When rock-salt strontium telluride ((001) biaxial strain, ε = +1.6%) is calculated with r2SCAN (remark: without LO-TO splitting), the highest-frequency Γ mode without LO–TO splitting is 122 cm-1.
When a sheet of Hf<sub>2</sub>Ti<sub>2</sub>S<sub>4</sub>TeSe<sub>3</sub> (+1.5% uniaxial strain along the shortest lattice vector) is calculated with rSCAN (remark: doubtful), the ionization potential (IP) is 5.8 eV.
When HfSiC<sub>2</sub> (P6<sub>3</sub>mc) is calculated with PBE, the volume per atom is 13 Å3/atom.
We ran PBEsol on HfGeSi<sub>2</sub>O<sub>8</sub> (Pmmm) and found that its volume per atom is 10 Å3/atom.
When TaSSe (R3m) is calculated with r2SCAN+D3(BJ) (remark: doubtful), the volume per atom is 21 Å3/atom.
When RuNiSi4 (R-3m) is calculated with PBEsol, the a is 3.866 angstrom, the c is 19.42 angstrom, the theoretical density is 5.392 g/cm^3 and the ⟨d<sub>NN</sub>⟩ is 2.355 angstrom.
We ran HSE06@PBE on MgB2SnO6 (R-3) and found that its computed band gap is 5.8 eV.
We ran RPBE on B3 titanium monocarbide and found that its volume per atom is 14 Å3/atom. Measurements on TiC (Fm-3m) find a volume of 10.13 Å³/atom (diffraction).
We ran PET-MAD-S 1.6 (machine-learned potential) on a sheet of carbon (C) (-1.5% uniaxial strain along the shortest lattice vector) and found that its energy relative to the unstrained structure is 5.507 meV/atom and its uniaxial membrane stress (negative in compression) is -4.601 N/m.
When ordered Zr<sub>0.5</sub>Ti<sub>0.5</sub>N (P-6m2) is calculated with PW91, the mean density of states in a window of roughly ±0.2 eV centred on E<sub>F</sub> is 0.289 states/eV per atom and the Fermi-surface average of v<sub>F</sub> is 4.069 10⁵ m/s.
When a sheet of WSeTe (under an in-plane biaxial strain of +2.4%) is calculated with PBEsol, the softest optical mode frequency at q = 0 (negative if unstable) is 139.0 cm-1.
We ran PBE on In2ScAlN4 (Cm) (-2% uniaxial strain along [100]) and found that its effective mass of electrons is 0.19 m_0.
We ran PBE on Ta5Nb5Si6 (I-4) and found that its mean density of states in a window of roughly ±0.4 eV centred on E<sub>F</sub> is 0.398 states/eV per atom.
We ran PBE on a sheet of As<sub>2</sub>Sb<sub>2</sub>S<sub>3</sub>Te<sub>2</sub>Se (remark: doubtful) and found that its ionization potential (IP) is 4.9 eV.
We ran PBE on InAlAsSb (R3m) (on the lattice of InAlPSb) and found that its ⟨d<sub>NN</sub>⟩ is 2.591 angstrom and its average distance from the As site to its 4 nearest neighbors is 2.570 angstrom.
We ran HSE06 on CoCdCr<sub>4</sub>O<sub>8</sub> (F-43m) (lattice fixed to that of CoZnCr<sub>4</sub>O<sub>8</sub>) and found that its magnetic moment per atom is 1.1 μ_B/atom.